{"formula": "GeCu2O4", "sg": "C2/c", "case": "tin replacing germanium (Sn_Ge), 1 of 4 replaced", "xc": "BEEF-vdW", "remark": "doubtful: it includes the strain energy of another functional's geometry", "ΔE_sub [eV]": 0.60}
{"formula": "Mg3YCu3", "sg": "P63/m", "case": "(0001)-oriented surface, 6.5 Å thick layer", "xc": "PBEsol", "γ_surf [J/m2]": 1.14}
{"formula": "Ca3Ga2P4", "sg": "C2/c", "xc": "TPSSh", "theoretical band gap [eV]": 1.59}
{"formula": "Mo3Cr", "sg": "P4/mmm", "xc": "r2SCAN", "E_f [eV per atom]": 0.12}
{"formula": "La3Se2S", "sg": "P-3m1", "xc": "r2SCAN", "length of lattice vector a [Å]": 4.257, "c [Å]": 10.47}
{"formula": "cadmium monosulfide (CdS)", "sg": "Pmmn", "case": "(010)-oriented surface, 6.4 Å thick layer", "xc": "HSE06", "theoretical band gap [eV]": 2.66, "experimental value": "bulk CdS (P63mc): band gap = 2.42 eV"}
{"formula": "Nb4B2SnAs", "sg": "P-6m2", "case": "(11-20)-oriented surface, 5.0 Å thick layer", "xc": "HSE06", "remark": "doubtful: it includes the strain energy of another functional's geometry", "γ_surf [J/m2]": 2.64}
{"formula": "Sr2Ir3AgGa4", "sg": "P-4m2", "case": "neutral oxygen at an interstitial site (O_i), relative to the pure elements, supercell of 30 atoms", "xc": "r2SCAN", "E_f [eV]": -2.09}
{"formula": "Hf2NiGe2", "sg": "C2/m", "case": "(010)-oriented surface, 5.9 Å thick layer", "xc": "LDA", "theoretical band gap [eV]": 0.00}
{"formula": "NiCu3", "sg": "R-3m", "case": "(11-20) surface, 5.0 Å film", "xc": "r2SCAN", "remark": "doubtful", "WF [eV]": 4.37}
{"formula": "Ge2Si", "sg": "Cm", "case": "gallium replacing silicon (Ga_Si) (site 2 of 4), with 6.25% gallium", "xc": "GFN1-xTB (tight binding)", "theoretical highest occupied to lowest unoccupied eigenvalue gap [eV]": 0.000}
{"formula": "Li2SiTeO6", "sg": "R3", "xc": "PBE0-1/3", "theoretical max. energy gap near E_F [eV]": 7.211, "theoretical highest occupied to lowest unoccupied eigenvalue gap [eV]": 7.211}